Calculated properties

We ran PBEsol on a (0001)-oriented intermetallic Au2Ga2Sn surface (P6_3/mmc) (12.8 Å thick layer) and found that its calculated band gap is 0.0 eV.
When Ba substituting for La in monoclinic LaTaO4 (P21/c) (1 in 4) is calculated with PBEsol, the substitution energy is 4.2 eV.
We ran r²SCAN on a (110)-oriented Cd2HgSSe2 surface (Cmc2_1) (12.8 Å thick layer) and found that its electron affinity is 4.5 eV.
We ran r2SCAN+rVV10 on a neutral vacancy on the barium sublattice in BaCoF6 (barium cobalt fluoride) (R-3m) (32-atom host supercell, chemical potentials taken from the elemental phases) (remark: doubtful: it includes the strain energy of another functional's geometry) and found that its formation energy is 14.5 eV.
When the (11-20) surface of CoAuAgSn2 (P3m1) (4.3 Å film) is calculated with LDA (remark: doubtful), the spin polarisation near the Fermi level is -18.28 %.
When a neutral aluminum-on-germanium antisite defect in Fe2AlGe (iron aluminum germanide) (P4/mmm) (32 atoms/cell) is calculated with PBEsol (remark: doubtful), the net spin moment of the cell is 2.671 μB.
We ran r2SCAN-L on a (110)-oriented intermetallic NiCuZnAl surface (P4mm) (6.1 Å thick layer) (remark: doubtful) and found that its density of states within about 0.2 eV of the Fermi level is 0.387 states/eV per atom.
When the (110) surface of Rb2PdH2 (rubidium palladium hydride) (I4/mmm) (9.0 Å thick layer) is calculated with r²SCAN, the distance between the film's outermost nuclei is 6.086 Å and the shortest distance between two atoms is 1.689 Å.
We ran r2SCAN+SOC on a (100)-oriented intermetallic WPt3 surface (Pmmn) (4.5 Å thick layer) and found that its density of states within about 0.2 eV of the Fermi level is 0.750 states/eV per atom.
We ran r²SCAN on As substituting for Se in NaHSe (Ama2) (1 in 16) and found that its calculated gap between filled and empty levels is 0.942 eV.
We ran r2SCAN+SOC on a (110)-oriented CsCl-type LaTl surface (Pm-3m) (11.1 Å thick layer) and found that its density of states within about 0.2 eV of the Fermi level is 0.961 states/eV per atom.
When the (100) surface of Co3PtNi2 (C2/m) (11.4 Å film) is calculated with N12, the work function is 4.2 eV.
We ran HSE06 on Re substituting for Mo (next to 2 V and 6 W) in VW5Mo6 (Immm) (1 in 12) and found that its density of states within about 0.4 eV of the Fermi level is 0.352 states/eV per atom.
When intermetallic La2YMn4Sn4 (Immm) is calculated with HSE06 (remark: not the ground state; doubtful: it includes the strain energy of another functional's geometry), the energy of mixing from La3Mn4Sn4 and Y3Mn4Sn4 in the Immm structure is 16.87 meV/atom.
When the (110) surface of Hf3Se4 (hafnium selenide) (C2/m) (13.7 Å thick layer) is calculated with HSE06, the work function is 4.1 eV.
We ran OFR2 on a neutral vacancy on the cobalt sublattice in intermetallic NbCo2Cu (Fm-3m) (32-atom host supercell, chemical potentials taken from the elemental phases) (remark: doubtful: it includes the strain energy of another functional's geometry) and found that its formation energy is 1.2 eV.
We ran PBEsol on a neutral vacancy on the silver sublattice in Ag3PO4 (R3c) (32 atoms/cell) and found that its mean outward shift of the defect site's first shell of neighbours is 0.168 Å and its largest shift of a host atom is 0.207 Å.
We ran PBEsol on a molybdenum substitutional on manganese in MnAgIn2Te4 (manganese silver indium telluride) (I-42m) (1-in-4 replacement) and found that its substitution energy is 1.9 eV.
We ran r²SCAN on a (11-20)-oriented ordered In0.5GaAl0.5O3 surface (R-3) (5.2 Å thick layer) and found that its ionization potential is 7.4 eV.
When HfZrCoSi2 (hafnium zirconium cobalt silicide) (C2/m) is calculated with BEEF-vdW, the density of states within about 0.2 eV of the Fermi level is 0.680 states/eV per atom.
As measured, undoped CuCNS (P63mc) has a band gap of 3.6 eV. When a sodium substitutional on copper in 2H beta-CuCNS (1-in-8 replacement) is calculated with r2SCAN+D3(BJ), the calculated widest gap near the Fermi level is 2.338 eV and the calculated gap between filled and empty levels is 2.338 eV.
We ran PBEsol on a sheet of TaPdNiTe3 and found that its work function is 4.6 eV.
When Pd3Ag (Pm-3m) is calculated with vdW-DF-cx, the density of states within about 0.2 eV of the Fermi level is 1.049 states/eV per atom.
When a film with its surfaces parallel to the (010) planes of SrNiF4 (strontium nickel fluoride) (thickness t ≈ 7 Å (ordered-cell indices), Cl substitution at the outermost F sites) is calculated with HSE12s, the ionization potential is 9.0 eV.
Experiment gives HoRu2Si2 (I4/mmm) an ordered moment of 9.25 μB (for Ho). When HoRu2Si2 (I4/mmm) is calculated with HSE03, the density of states within about 0.2 eV of the Fermi level is 0.393 states/eV per atom, the spin polarisation near the Fermi level is -3.91 % and the largest spin moment on one atom is 4.051 μB.
When Hf substituting for La (site 1 of 2) in La6PtSe5 (C2/m) (1 in 18) is calculated with mTASK, the density of states within about 0.4 eV of the Fermi level is 0.462 states/eV per atom.
When a (001)-oriented intermetallic MnGaSn surface (I4/mmm) (6.1 Å thick layer) is calculated with r²SCAN (remark: doubtful), the work function is 4.7 eV.
We ran r2SCAN+rVV10 on Ta3InB2 (P63/mmc) and found that its density of states within about 0.4 eV of the Fermi level is 0.277 states/eV per atom.
We ran PET-OMAD-S (machine-learned potential) on In6P2As3Sb (Pmm2) and found that its formation energy is -0.2 eV per atom.
We ran r²SCAN on a (100)-oriented YHOSe surface (P2_1/m) (5.1 Å thick layer) and found that its ionization potential is 5.6 eV.
When Ta substituting for Ti in TiAl7 (C2/m) (1 in 9) is calculated with MVS (remark: doubtful), the density of states within about 0.4 eV of the Fermi level is 0.436 states/eV per atom.
When a neutral Cu interstitial in HgNO3I (Pnma) (48-atom cell, from the pure elements) is calculated with rVV10, the formation energy is 1.1 eV.